Q: What does PBE+D3(BJ) give for CdSnO2 (space group P4mm) (at 0.5 GPa)?
A: The calculated bandgap is 0.43 eV.

Task: estimate the PW91 result for cubic PbHfO3 (space group Pm-3m).
Answer: calculated bandgap 2.49 eV
Experimentally, PbHfO3 (perovskite, Pbam) has a band gap of 3.4 eV (optical measurement).

Q: What does r2SCAN+rVV10 give for TaReSe3Te (space group P3m1)?
A: The magnetic moment is 0.12 μ_B/atom.

Task: estimate the PET-OMAD-S (machine-learned potential) result for CdMg$_2$AsP (space group Pmm2) (-1.2% uniaxial strain along [010]).
Answer: V/N 20.2 A^3/atom

Task: estimate the PBEsol result for InSc2AlO6 (space group R3).
Answer: V/N 11.0 A^3/atom

Q: What does r2SCAN give for CrYTeO$_6$ (space group P-31c)?
A: The magnetic moment is 0.33 μ_B/atom.

Task: estimate the Stillinger-Weber (force field) result for Hg$_5$Cd$_2$Se$_7$ (space group R3m).
Answer: lowest optical-branch frequency at the BZ center (negative for an imaginary mode) 21.30 cm^-1

Q: What does r2SCAN give for Nb$_4$CP$_3$ (space group P3m1)?
A: The mass per unit volume is 6.635 g cm⁻³, the mean nearest-neighbour distance is 2.441 Å, the lattice parameter a is 3.323 Å, the unit-cell parameter c is 24.94 Å and the average distance from the P site to its 6 nearest neighbors is 2.533 Å.

Q: What does PBEsol+D3(BJ) give for In$_2$BPSb$_2$ (space group P3m1)?
A: The electronic density of states near the Fermi level (within about 0.2 eV) is 0.158 states/eV per atom.

Task: estimate the PBEsol result for AlZrHf$_2$ (space group Pmm2).
Answer: electronic density of states near the Fermi level (within about 0.2 eV) 0.886 states/eV per atom and average Fermi velocity 2.644 10⁵ m/s

Q: What does rev-vdW-DF2 give for GeBiSb$_3$Te$_7$ (space group P3m1)?
A: The lattice parameter a is 4.325 Å, the unit-cell parameter c is 23.73 Å, the mass per unit volume is 6.651 g cm⁻³, the mean nearest-neighbour distance is 3.044 Å, the minimum first-shell distance around Ge is 3.007 Å and the maximum first-shell bond length around germanium is 3.010 Å.

Task: estimate the PBEsol result for Ni$_2$GeSi (space group Pmm2) (+1.5% uniaxial strain along [100]).
Answer: V/N 12.1 A^3/atom

Task: estimate the r2SCAN result for rock-salt MgS (space group Fm-3m) (+3.6% shear strain between [001] and [110]).
Answer: static dielectric constant κ 14.5
In the lab, unstrained MgS (rock salt, Fm-3m) shows a static permittivity of 11.

Q: What does PBEsol give for In$_2$ScYN$_4$ (space group R-3m) (R-3m order with 33% unlike pairs)?
A: The m$_h$* (harmonic average over directions) is 0.422 m₀ and the total-energy difference E − E(ordered R3m) is 0.296 meV atom⁻¹.

Q: What does PBE give for TaGe (space group P6$_3$/mmc) (at 4 GPa, started as NiAs type)?
A: The electronic density of states near the Fermi level (within about 0.2 eV) is 0.477 states/eV per atom, the average Fermi velocity is 5.605 10⁵ m/s and the enthalpy relative to the zinc-blende phase is -1341 meV atom⁻¹.

Task: estimate the PBE result for wurtzite InAs (space group P63mc) (remark: without LO-TO splitting).
Answer: highest Γ-point phonon frequency 202 cm^-1
Measurements on InAs (P63mc) find a highest zone-centre phonon of 217.2 cm⁻¹ (nanostructure, 78 K, Raman scattering).

Q: What does HSE06@PBE give for InAl$_2$N$_3$ (space group P-3m1) (-1% biaxial strain in the (0001) plane)?
A: The calculated bandgap is 3.66 eV.

Task: estimate the rev-vdW-DF2 result for Pb$_3$SO$_6$ (space group Cmcm).
Answer: formation energy from the elements -1.44 eV atom⁻¹
In experiments on Pb3SO6 (P21/m), the formation enthalpy is -1373.1 kJ/mol (298 K).

Q: What does PBEsol give for Pd$_2$Ru$_3$Ge$_2$Si$_3$ (space group Cmmm)?
A: The compression modulus is 219 GPa.

Task: estimate the LDA result for AgCo (space group Cmmm).
Answer: total density of states (TDOS) at E$_F$ 1.194 states/eV per atom, average Fermi velocity 3.047 10⁵ m/s, spin polarization around the Fermi energy -77.22 % and maximum atom-resolved spin moment 1.813 Bohr magnetons

Q: What does HSEsol give for In$_3$AsSb$_2$ (space group Cc) (P1 order with 56% unlike pairs) (remark: doubtful: it includes the strain energy of another functional's geometry)?
A: The total-energy difference E − E(ordered Imm2) is -0.455 meV atom⁻¹.

Q: What does PBEsol give for MoRu (space group P-6m2) (at 5 GPa)?
A: The lowest optical-branch frequency at the BZ center (negative for an imaginary mode) is 138.4 cm^-1.

Task: estimate the PBEsol result for MoW$_7$ (space group P-4m2) (-0.8% uniaxial strain along [001]).
Answer: electronic density of states near the Fermi level (within about 0.2 eV) 0.336 states/eV per atom

Task: estimate the LDA result for copper(II) oxide (space group Cmce) (remark: doubtful: it includes the strain energy of another functional's geometry).
Answer: formation energy from the elements -0.61 eV atom⁻¹
In experiments on CuO (tenorite, C2/c), the formation enthalpy is -157.3 kJ/mol (298 K).

Task: estimate the PBE result for PbSnZnCl$_6$ (space group P312).
Answer: electron effective mass 0.34 m₀

Task: estimate the LDA result for Sn$_2$Ti$_2$S$_5$Se$_3$ (space group Pm).
Answer: calculated bandgap 0.00 eV

Q: What does PBE+D3(BJ) give for MoNbSe$_3$Te (space group P3m1) (+1.6% biaxial strain in the (0001) plane, other dimensions held)?
A: The electronic density of states near the Fermi level (within about 0.2 eV) is 0.598 states/eV per atom, the strain energy per atom is 5.413 meV atom⁻¹ and the mean biaxial stress (tension positive) is 2.787 GPa.

Q: What does PBEsol give for a freestanding sheet of Ni$_2$SeTe?
A: The lattice parameter a is 3.535 Å, the mean nearest-neighbour distance is 2.375 Å and the thickness excluding van der Waals radii is 3.316 Å.

Q: What does HSE06 give for Zn$_3$Mg$_2$S$_5$ (space group R3m)?
A: The calculated lowest direct bandgap is 3.476 eV.

Task: estimate the PBE result for Al3As2Sb (space group P3m1) (+1.5% shear strain between [11-20] and [1-100]).
Answer: calculated bandgap 0.65 eV

Q: What does vdW-DF-cx give for titania-II (space group Pbcn)?
A: The m$_h$* (harmonic average over directions) is 1.441 m₀.
Experimentally, TiO2 (anatase, I41/amd) has a hole mass of 0.8 m_e (298 K).

Q: What does PBE+rVV10L give for LaYAl2O6 (space group I-42m) (+1.6% uniaxial strain along [100])?
A: The calculated bandgap is 3.69 eV.